Simulation summary

According to LDA, PtBi2 (platinum dibismuthide) in P31m, no. 157 has a volume of 25 Å3/atom. Experiment gives PtBi2 (Pa-3) a volume of 25.09 Å³/atom (diffraction).

At the LDA level, ordered Mg0.5Hg0.5S in R3m, no. 160 (-1.2% biaxial strain parallel to (0001)) shows a volume of 23 Å3/atom.

At the LDA level, α-beryllium dichloride in Ibam, no. 72 shows a theoretical band-gap energy of 6.0 eV.

According to PBEsol, SrHF (strontium hydride fluoride) in F-43m, no. 216 (+1.5% biaxial strain parallel to (001)) (remark: without LO-TO splitting) has a maximum zone-center phonon frequency (no LO-TO splitting) of 826 cm⁻¹.

According to rSCAN, Pd2Si (dipalladium silicide) in P63/mmc, no. 194 (16 GPa) has a DOS near E_F (about ±0.2 eV) of 0.373 states/eV per atom.

At the PBE level, thortveitite-type In2Ge2O7 in C2/m (+1.6% uniaxial strain along [100], other dimensions held) shows a conduction-band effective mass of 0.22 m_0.

According to PBE, Li4TiO4 (lithium orthotitanate) in Cmcm, no. 63 (ε_[001] = +0.5%, uniaxial) has a lattice constant a of 7.955 Å, a lattice parameter b of 7.436 Å, a cell length c of 6.203 Å, a crystallographic density D_x of 2.528 g cm⁻³, a mean nearest-neighbour distance of 1.895 Å and a minimum distance from Ti to its nearest neighbors of 1.837 Å.

According to PBE, ordered Cd0.75Zn0.25S in P3m1, no. 156 has a conduction-band effective mass of 0.13 m_0.